With DFT (LDA), we obtain for HgWO4 in I41/a a theoretical lowest direct bandgap of 2.016 eV.
With rev-vdW-DF2, we obtain for Ge2S3Se in Pm (cell parameters taken from Hf2S3Se) a theoretical lowest direct bandgap of 0.463 eV.
Calculations on AlB2N3 in C2/m (at 0.5 GPa) with rev-vdW-DF2 yield a theoretical lowest direct bandgap of 2.952 eV.
Measurements on SrHfO3 (Pnma) find a band gap of 6.1 eV (film, spectroscopic ellipsometry). With rSCAN, we obtain for SrHfO3 in Cmcm a theoretical lowest direct bandgap of 4.570 eV.